Calculated properties

SevenNet-l3i5 (machine-learned potential) predicts that InAu3Ag2 (space group #5) has a volume of 18.7 Å³ per atom.
r²SCAN+rVV10 predicts that BiSn6Ni (space group #12) has a volume of 28.4 Å³ per atom.
MACE-MPA-0 (machine-learned potential) predicts that K2CsI3 (space group #164) has a volume of 50.1 Å³ per atom.
HSE06 gives Sr3BeN2O (space group P4/mmm) a volume of 17.1 Å³ per atom.
r2SCAN predicts that Y3Sc2AlIn2N8 (space group P2/m) has a volume of 12.6 Å³ per atom.
r2SCAN predicts that LaCN2F (space group #11) has a volume of 13.5 Å³ per atom.
r2SCAN predicts that Fe3CoRh4As8 (space group Cm) has a volume of 14.4 Å³ per atom.
PBEsol gives vacancy-ordered double perovskite cesium tellurium chloride (space group #225) a volume of 31.4 Å³ per atom. When it is measured, the volume is 31.65 Å³/atom (diffraction).
PET-OMat-S (machine-learned potential) predicts that Ga2RuSc6 (space group #189) has a volume of 20.9 Å³ per atom.
r2SCAN gives Ni3La2Ge (space group #187) a volume of 20.1 Å³ per atom.
r2SCAN gives VMnHf6N2 (space group #38) a volume of 16.6 Å³ per atom.
PBEsol predicts that Pd3PtMg2 (space group #65) has a volume of 15.2 Å³ per atom.
GFN1-xTB (tight binding) predicts that Si3Ge2C3 (space group C2) has a volume of 14.2 Å³ per atom.
PBEsol predicts that In9GaSn2 (space group Pmmm) has a volume of 25.1 Å³ per atom.
r²SCAN-L gives Pd2Zr3Hf (space group #99) a volume of 20.0 Å³ per atom.
MACE-MPA-0 (machine-learned potential) predicts that Sr4ZnCdO6 (space group C2/m) has a volume of 16.1 Å³ per atom.
PET-OMAD-S (machine-learned potential) predicts that SnGe4S2Te3 (space group R3m) has a volume of 24.3 Å³ per atom.
r2SCAN predicts that InAlGaPdIr2Ta3 (space group #6) has a volume of 16.2 Å³ per atom.
r2SCAN gives Cu5Ag4 (space group I4/mmm) a volume of 14.1 Å³ per atom.
HSE06 predicts that tetragonal silicon disulfide (space group #122) has a volume of 22.5 Å³ per atom. In experiments on SiS2 (I-42d), the volume is 21.34 Å³/atom (diffraction).
PBEsol predicts that aluminum (Al) (space group #166) has a volume of 16.3 Å³ per atom. As measured, Al (Fm-3m) has a volume of 16.41 Å³/atom (diffraction).
r2SCAN gives PtLaGeN (space group #129) a volume of 17.6 Å³ per atom.
HSE12s gives Al10Ni3CoTi2 (space group #38) a volume of 13.5 Å³ per atom.
PET-OMat-S (machine-learned potential) predicts that C40 VSi2 (space group P6422) has a volume of 12.8 Å³ per atom. Measurements on it find a volume of 12.82 Å³/atom (diffraction).
PBEsol gives VFe5S8 (space group Pm) a volume of 14.7 Å³ per atom.
PBEsol predicts that TiAl2Cu2 (space group R-3m) has a volume of 13.9 Å³ per atom.
HSE06+D3 predicts that TiHf2Se6 (space group #12) has a volume of 24.5 Å³ per atom.
PBEsol predicts that ZnMgSr (space group #187) has a volume of 28.1 Å³ per atom.
PET-OMat-S (machine-learned potential) predicts that FeNiGe4 (space group Cmmm) has a volume of 17.3 Å³ per atom.
MACE-MPA-0 (machine-learned potential) gives Al9AgCu2Ti3 (space group #146) a volume of 17.0 Å³ per atom.
PBEsol+D3(BJ) predicts that BiSnSe3 (space group #148) has a volume of 26.7 Å³ per atom.
PBEsol predicts that NiPd2VGe2 (space group #11) has a volume of 13.8 Å³ per atom.